According to rev-vdW-DF2, 4H-tin(IV) sulfide (P6<sub>3</sub>mc, hexagonal) (under 4 GPa) has a computed bandgap energy of 0.62 eV. In the lab, SnS2 (4-layer polytype, P63mc) at ambient pressure shows a band gap of 2.22 eV (optical absorption).
At the r2SCAN+D4 level, triclinic C<sub>28</sub>H<sub>30</sub>O<sub>2</sub>S<sub>2</sub> (P-1, triclinic) (remark: doubtful: the cell isn't fully relaxed) shows a computed bandgap energy of 0.80 eV.
At the MS2 level, cubic rubidium lead rhodium fluoride (RbPbRhF<sub>6</sub>) (F-43m, cubic) shows a computed bandgap energy of 2.25 eV.
At the DFT (PBEsol) level, rhombohedral intermetallic Mn<sub>4</sub>Ir<sub>2</sub>Co (R-3m, rhombohedral) shows a computed bandgap energy of 0.00 eV.